compound, space group, system, theory, result, measured
ordered SnS0.25Se0.75, Pm, -, rev-vdW-DF2, formation energy -0.50 eV per atom, -
TiTaSi4, F222, at 4 GPa, DFT (PBE), density of states within about 0.2 eV of the Fermi level 0.255 states/eV per atom, -
Hg4S2SeTe, Cm, -, revPBE, formation energy -0.36 eV per atom, -
β-Ge3N4, -, -, DFT (PBE), formation energy 0.02 eV per atom, Ge3N4 (phase not stated): formation enthalpy = -65.3 kJ/mol (298 K)
hexagonal close-packed Ni, -, initial structure: hcp, DFT (LDA), calculated band gap 0.00 eV, "Ni (Fm-3m): band gap = 0 eV (a metal, no gap)"
BiO3Sb, R-3, -, MS2, calculated band gap 2.20 eV, -
ordered In0.5Ga0.5Se, I222, (001) in-plane biaxial strain of +3.6%, DFT (r2SCAN), calculated band gap 0.44 eV, -
AgAu4La2Sn, R-3m, -, MACE-MPA-0 (machine-learned potential), shear modulus (Hill average) 10.88 GPa; Young's modulus (Hill average) 31.02 GPa; elastic constant C11 85.01 GPa; elastic constant C12 61.72 GPa; elastic constant C13 59.54 GPa; elastic constant C33 90.86 GPa, -